HfSi2N4 [No. 9], C_{N} (site 1 of 4), 1/16 substitution by RPBE => maximum local spin moment 0.191 μ_B
MnCl3 (manganese trichloride) [No. 153] by rVV10 (remark: not the ground state) => maximum local spin moment 3.451 μ_B
TiBrCl [No. 129], (100) face, thickness t = 11.5 Å by DFT-PBE => maximum local spin moment 1.478 μ_B
RhCo [No. 187], (11-20) face, thickness t = 3.9 Å by DFT-PBEsol => maximum local spin moment 1.977 μ_B
LiMnVO4 [No. 63] by DFT-r2SCAN (remark: not the ground state) => maximum local spin moment 4.078 μ_B
Sn3PtSe8 [No. 164], neutral V_{Se} (site 2 of 4), cell size N_atoms = 36 by DFT (LDA) => maximum local spin moment 0.001 μ_B
ZnNi2O4 spinel by DFT-HSE06 => maximum local spin moment 1.143 μ_B
Sr3Fe2O5 [Immm], (010) surface, 3.8 Å film by DFT-r2SCAN => maximum local spin moment 3.104 μ_B
Zr4Co4BiSb3 [P-43m], neutral Zr-on-Co antisite, 24-atom cell by rSCAN => maximum local spin moment 1.251 μ_B
CuCrAsBr [R3m], (11-20) surface, 5.6 Å film by DFT-PBE => maximum local spin moment 3.398 μ_B
CdCl2-type cobalt dichloride, two-dimensional crystal, 2-layer stack by PBE+U => maximum local spin moment 2.654 μ_B
BaFeF4 [No. 36] by DFT-PBEsol => maximum local spin moment 3.541 μ_B [measured: ordered moment = 4.2 μB (for Fe)]
Hf2TaNbTi4O16 [Imm2] by DFT-PBEsol => maximum local spin moment 0.361 μ_B, energy of mixing ΔE_mix (reference states: HfNbTi2O8 and HfTaTi2O8, both in space group Cmm2) -1.998 meV per atom
ordered Sn0.5Ge0.5O2 [No. 65], neutral V_{Sn}, cell size N_atoms = 24 by DFT-PBEsol => maximum local spin moment 0.465 μ_B
EuAu5 [No. 191] by DFT-PBE => maximum local spin moment 6.747 μ_B [measured: ordered moment = 7 μB (single crystal, for Eu, 2 K, saturation magnetisation)]
Ge4ZrNbTi2O16 [No. 23] by DFT-PBEsol => maximum local spin moment 0.024 μ_B, energy of mixing ΔE_mix (reference states: Ge2ZrTiO8 and Ge2NbTiO8, both in space group C222) 0.328 meV per atom
MnSe (manganese(II) selenide) [No. 166] by DFT-PBE => maximum local spin moment 4.164 μ_B
CrReO4 [P-43m] by DFT-PBEsol (remark: doubtful: the moment doesn't fit the electron count, so bands are partly filled on this k-mesh) => maximum local spin moment 2.968 μ_B [measured: CrReO4 (C2/m): ordered moment = 1.91 μB (for Cr, 2 K, neutron powder diffraction)]
C (carbon), N_{C} in a sheet, 1/32 substitution by DFT-PBEsol (remark: doubtful: the result may have an error that comes from the set-up or the analysis) => maximum local spin moment 0.029 μ_B
VNbO4 [No. 109], (110) face, thickness t = 9.4 Å by r2SCAN+rVV10 => maximum local spin moment 1.462 μ_B
MnZnF2Cl2 [No. 65], (100) face, thickness t = 13.6 Å by DFT-PBEsol => maximum local spin moment 3.923 μ_B
Rb4MoS4 [No. 215] by HSE06@PBE => maximum local spin moment 1.353 μ_B
SbCrO3 [R32] by DFT-PBE => maximum local spin moment 2.847 μ_B
ordered Mg0.75Zn0.25S [No. 65], neutral V_{Zn}, cell size N_atoms = 32 by mBJ => maximum local spin moment 0.223 μ_B